First-principles data

Q: What does PBE+D3(BJ) give for CdSbSnI (Pmmn) (at 1 GPa)?
A: The volume is 29.1 A^3/atom.

Q: What does CHGNet 0.3.0 (machine-learned potential) give for Sc2GaAlN4 (P3m1) (+1.6% isotropic strain within the (0001) plane)?
A: The volume is 13.0 A^3/atom.

Q: What does DFT-PBEsol give for GeSSe (C2)?
A: The volume is 25.1 A^3/atom.

Task: estimate the DFT-PBE result for BaFe2PSb (I4mm).
Answer: volume 21.2 A^3/atom

Task: estimate the DFT-r2SCAN result for Y2Sc3AlN6 (C2/m).
Answer: volume 12.0 A^3/atom

Q: What does DFT-PBE give for Ni2Ge (P6_3/mmc)?
A: The volume is 11.9 A^3/atom.

Q: What does DFT-PBEsol give for CdMnZnS3 (Imm2) (+1.5% isotropic strain within the (001) plane)?
A: The volume is 21.3 A^3/atom.

Q: What does PET-OMat-S+D3(BJ) (machine-learned potential) give for wurtzite GaAs (P63mc) (+1.2% biaxial strain in the (0001) plane)?
A: The volume is 23.4 A^3/atom.
Experiment gives unstrained GaAs (F-43m) a volume of 22.59 Å³/atom (diffraction).

Q: What does DFT (LDA) give for AgCu3O2 (Cmce) (+2% biaxial strain in the (001) plane)?
A: The volume is 13.2 A^3/atom.

Q: What does DFT-PBEsol give for AlVO4 (P6_3mc)?
A: The volume is 21.1 A^3/atom.

Q: What does DFT-PBE give for CaLi5 (P6/mmm)?
A: The volume is 24.3 A^3/atom.

Task: estimate the DFT-PBEsol result for Sn6SSe3Te2 (C2/m) (+2.4% isotropic strain within the (001) plane).
Answer: volume 28.1 A^3/atom

Q: What does DFT-r2SCAN give for C15 CaNi2 (Fd-3m)?
A: The volume is 15.1 A^3/atom.

Task: estimate the LAK result for Ge2SiC (P3m1).
Answer: volume 18.7 A^3/atom

Task: estimate the DFT-PBEsol result for ordered PbS0.2Te0.8 (R3m).
Answer: volume 41.7 A^3/atom

Task: estimate the DFT-PBE result for GaAlBP3 (C222_1).
Answer: volume 17.3 A^3/atom

Task: estimate the DFT-r2SCAN result for NiAs-type CrTe (P6_3/mmc).
Answer: volume 23.8 A^3/atom
As measured, it has a volume of 21.31 Å³/atom (diffraction).

Task: estimate the DFT-PBE result for LaYAl2O6 (R32) (+2.4% biaxial strain in the (0001) plane).
Answer: volume 11.2 A^3/atom

Q: What does DFT-PBE give for TeMoO6 (P4/mmm) (at 20 GPa)?
A: The volume is 12.6 A^3/atom.

Task: estimate the CHGNet 0.3.0+D3(BJ) (machine-learned potential) result for Sr2AlNbO6 (P4/mmm) (-1.6% biaxial strain in the (001) plane).
Answer: volume 12.0 A^3/atom

Task: estimate the DFT (LDA) result for Cd2AsI (P3m1).
Answer: volume 31.1 A^3/atom

Task: estimate the LAK result for Ga2NSb (P3m1).
Answer: volume 20.3 A^3/atom

Q: What does DFT (LDA) give for rhombohedral Sb2Se3?
A: The volume is 25.6 A^3/atom.
In experiments on Sb2Se3 (Pnma), the volume is 27.09 Å³/atom (diffraction).

Task: estimate the CHGNet 0.3.0 (machine-learned potential) result for ordered In1.5Ga0.5O3 (R3) (+1.6% isotropic strain within the (10-10) plane).
Answer: volume 12.6 A^3/atom

Q: What does PET-OMAD-S+D3(BJ) (machine-learned potential) give for SrHfSb2Te2 (P4mm)?
A: The volume is 26.2 A^3/atom.

Q: What does PET-OMat-S (machine-learned potential) give for Zn2SSe (P3m1) (-3% biaxial strain in the (0001) plane)?
A: The volume is 21.0 A^3/atom.

Task: estimate the DFT-PBEsol result for SrLa (Cmmm).
Answer: volume 41.5 A^3/atom

Q: What does optB88-vdW give for BaPbHfZrO6 (Pmmm)?
A: The volume is 14.8 A^3/atom.

Task: estimate the CHGNet 0.3.0 (machine-learned potential) result for NiAs-type NbS (P6_3/mmc) (+2% isotropic strain within the (0001) plane).
Answer: volume 15.9 A^3/atom
Experiment gives unstrained NbS (P63/mmc) a volume of 15.42 Å³/atom (diffraction).

Q: What does SevenNet-0 (machine-learned potential) give for NbTi3O8 (R-3m) (at 2.5 GPa)?
A: The volume is 9.6 A^3/atom.

Task: estimate the DFT-PBE result for Y4Pd4AlBi (P4/m) (-1.5% uniaxial deformation along [100]).
Answer: volume 22.3 A^3/atom

Task: estimate the rVV10 result for AuAlBr4 (R-3m).
Answer: volume 26.5 A^3/atom